Calculations on BiAl2Se4 (P4/nnc, no. 126) with r²SCAN+rVV10 (remark: without LO-TO splitting) yield a highest zone-center phonon frequency of 449 cm⁻¹.
Calculations on Egyptian blue (CaCuSi4O10) with DFT (r2SCAN) (remark: without LO-TO splitting) yield a highest zone-center phonon frequency of 1293 cm⁻¹.
Calculations on C4H13NO6P2Zn (P-1, no. 2) with r²SCAN+rVV10 (remark: without LO-TO splitting) yield a highest zone-center phonon frequency of 3374 cm⁻¹.
Calculations on Al2GeO4(OH)2 (C2/c, no. 15) with DFT (r2SCAN) (remark: without LO-TO splitting) yield a highest zone-center phonon frequency of 3706 cm⁻¹.
Calculations on ordered K0.5Na0.5C (Pnma, no. 62) with DFT (r2SCAN) (remark: without LO-TO splitting) yield a highest zone-center phonon frequency of 1891 cm⁻¹.
With DFT (r2SCAN), we obtain for Ag2MnAsS4 (I-4, no. 82) (remark: has imaginary modes; without LO-TO splitting) a highest zone-center phonon frequency of 297 cm⁻¹.
With DFT (r2SCAN), we obtain for SrNiGe2 (Cmcm, no. 63) (remark: without LO-TO splitting) a highest zone-center phonon frequency of 243 cm⁻¹.
With DFT (PBEsol), we obtain for Gd2SiO5 (P2_1/c, no. 14) (remark: without LO-TO splitting) a highest zone-center phonon frequency of 1006 cm⁻¹.
With DFT (r2SCAN), we obtain for SrIr2P2 (P3_221, no. 154) (remark: without LO-TO splitting) a highest zone-center phonon frequency of 491 cm⁻¹.
Calculations on Li2AgSbS4 (I-4, no. 82) with DFT (r2SCAN) (remark: without LO-TO splitting) yield a highest zone-center phonon frequency of 365 cm⁻¹.
Calculations on BaYAuTe2S (Cmcm) with r²SCAN+rVV10 (remark: has imaginary modes; without LO-TO splitting) yield a highest zone-center phonon frequency of 219 cm⁻¹.
With PBEsol+U, we obtain for GdVO3 (Pnma) (remark: without LO-TO splitting) a highest zone-center phonon frequency of 644 cm⁻¹.
With r²SCAN+rVV10, we obtain for cubic perovskite CsCdCl3 (remark: without LO-TO splitting) a highest zone-center phonon frequency of 246 cm⁻¹.
With DFT (r2SCAN), we obtain for orthorhombic KCdF3 (Pnma) (remark: without LO-TO splitting) a highest zone-center phonon frequency of 478 cm⁻¹.
With r²SCAN+rVV10, we obtain for CuIn3Se5 (P1) (remark: without LO-TO splitting) a highest zone-center phonon frequency of 231 cm⁻¹.
With DFT (r2SCAN), we obtain for MoSi2-type Zr2Pd (I4/mmm) (remark: without LO-TO splitting) a highest zone-center phonon frequency of 229 cm⁻¹.
With r²SCAN+rVV10, we obtain for GaSe2 (P1, no. 1) (remark: without LO-TO splitting) a highest zone-center phonon frequency of 289 cm⁻¹.
With r²SCAN+U, we obtain for Bi2NiO6 (P4_2/mnm, no. 136) (remark: without LO-TO splitting) a highest zone-center phonon frequency of 665 cm⁻¹.
With DFT (r2SCAN), we obtain for uklonskovite (NaMg(SO4)F·2H2O) (remark: without LO-TO splitting) a highest zone-center phonon frequency of 3603 cm⁻¹.
Calculations on BaMnSbF (P4/nmm, no. 129) with PBEsol+U (remark: without LO-TO splitting) yield a highest zone-center phonon frequency of 241 cm⁻¹.
With DFT (r2SCAN), we obtain for Ti7TaN8 (Fm-3m, no. 225) (remark: without LO-TO splitting) a highest zone-center phonon frequency of 619 cm⁻¹.
With DFT (r2SCAN), we obtain for Ti5Ge3O (P63/mcm) (remark: without LO-TO splitting) a highest zone-center phonon frequency of 514 cm⁻¹.
With DFT (r2SCAN), we obtain for Cu2TiS3 (C2/m, no. 12) (remark: without LO-TO splitting) a highest zone-center phonon frequency of 388 cm⁻¹.
Calculations on LiNO3 (R-3c) with DFT (r2SCAN) (remark: without LO-TO splitting) yield a highest zone-center phonon frequency of 1406 cm⁻¹. Experiment gives LiNO3 (R-3c) a highest zone-centre phonon of 1385 cm⁻¹ (single crystal, polarized Raman spectroscopy).
With DFT (r2SCAN), we obtain for BaCrS2 (P4/nmm, no. 129) (remark: without LO-TO splitting) a highest zone-center phonon frequency of 336 cm⁻¹.
Calculations on Na2VOF4 (C2/c) with r²SCAN+U (remark: without LO-TO splitting) yield a highest zone-center phonon frequency of 1031 cm⁻¹.
Calculations on SrAg2GeSe2S2 (C2, no. 5) with DFT (r2SCAN) (remark: without LO-TO splitting) yield a highest zone-center phonon frequency of 378 cm⁻¹.
With r²SCAN+U, we obtain for KFeMo2O8 (C2/c, no. 15) (remark: without LO-TO splitting) a highest zone-center phonon frequency of 975 cm⁻¹.
With DFT (r2SCAN), we obtain for BiCuOSe (P4/nmm, no. 129) (remark: without LO-TO splitting) a highest zone-center phonon frequency of 419 cm⁻¹.
With DFT (r2SCAN), we obtain for CaFe2O4-type BaHo2O4 (remark: without LO-TO splitting) a highest zone-center phonon frequency of 581 cm⁻¹.
Calculations on SmBS3 (Pna2_1, no. 33) with DFT (r2SCAN) (remark: without LO-TO splitting) yield a highest zone-center phonon frequency of 880 cm⁻¹.
Calculations on MgHfIrAl (F-43m, no. 216) with DFT (r2SCAN) (remark: without LO-TO splitting) yield a highest zone-center phonon frequency of 342 cm⁻¹.